- In3P2As in Imm2: DFT (r2SCAN) transverse wave speed cT in a polycrystalline solid 2.547 km s⁻¹, ΘD (elastic) 283.1 K
- MnZn3 in Pm-3m: DFT (LDA) (remark: not the ground state) transverse wave speed cT in a polycrystalline solid 2.774 km s⁻¹, ΘD (elastic) 395.1 K
- cubic PbZrO3 in Pm-3m, input space group Pmmm, No. 47: DFT (PBE) transverse wave speed cT in a polycrystalline solid 3.146 km s⁻¹, ΘD (elastic) 426.6 K
- CdHgZn2S4 in Cm: AM05 transverse wave speed cT in a polycrystalline solid 2.041 km s⁻¹, ΘD (elastic) 241.8 K
- PbCl2-type BaCl2: PBE+D3(BJ) transverse wave speed cT in a polycrystalline solid 1.772 km s⁻¹, ΘD (elastic) 192.6 K
- wurtzite SiC: DFT (LDA) transverse wave speed cT in a polycrystalline solid 7.625 km s⁻¹, ΘD (elastic) 1153 K [experimental value: SiC (phase not stated): transverse speed of sound 7700 m/s (ceramic, hot-pressed), Debye temperature 1200 K (298 K)]
- SrCaMg4Sb4 in P2/m: DFT (PBEsol) transverse wave speed cT in a polycrystalline solid 2.571 km s⁻¹, ΘD (elastic) 277.0 K
- RbTlBr4 in P21/c: DFT (PBEsol) transverse wave speed cT in a polycrystalline solid 1.037 km s⁻¹, ΘD (elastic) 104.6 K
- open-framework Si (Si24): PET-MAD-S 1.6 (machine-learned potential) transverse wave speed cT in a polycrystalline solid 4.783 km s⁻¹, ΘD (elastic) 565.3 K [experimental value: Si (Fd-3m): transverse speed of sound 5.84 km/s; Si (phase not stated): Debye temperature 645 K (listed as high-temperature value)]
- MgSiO3 in C2/m: DFT (PBE) transverse wave speed cT in a polycrystalline solid 4.905 km s⁻¹, ΘD (elastic) 741.3 K [experimental value: MgSiO3 (Pbca): Debye temperature 732 K (single crystal, from elastic constants, mean sound speed from measured single-crystal elastic constants); MgSiO3 (orthorhombic): transverse speed of sound 4.864 km/s (single crystal, 298 K, Hill average from single-crystal elastic constants, Brillouin scattering)]
- CdHgZnSe3 in C222_1: PET-OMat-S (machine-learned potential) transverse wave speed cT in a polycrystalline solid 1.730 km s⁻¹, ΘD (elastic) 190.2 K
- Al4PAs2Sb in P3m1: DFT (PBEsol) transverse wave speed cT in a polycrystalline solid 3.157 km s⁻¹, ΘD (elastic) 364.2 K
- Sc3AlN4 in Pm: DFT (r2SCAN) transverse wave speed cT in a polycrystalline solid 4.456 km s⁻¹, ΘD (elastic) 638.2 K
- nantokite (CuCl), zinc-blende starting geometry: RPBE transverse wave speed cT in a polycrystalline solid 1.663 km s⁻¹, ΘD (elastic) 201.0 K [experimental value: transverse speed of sound 1.456 km/s (zincblende, Hill average from single-crystal stiffnesses, ultrasonic pulse), Debye temperature 179.3 K (calorimetric, heat capacity at 2-16 K extrapolated to 0 K)]
- Al2AsSb in P-4m2: DFT (LDA) transverse wave speed cT in a polycrystalline solid 2.914 km s⁻¹, ΘD (elastic) 329.0 K
- wurtzite ZnO in P6_3mc: vdW-DF-C09 transverse wave speed cT in a polycrystalline solid 2.151 km s⁻¹, ΘD (elastic) 319.6 K [experimental value: transverse speed of sound 2.95 km/s (zincite), Debye temperature 400 K (wurtzite, 300 K)]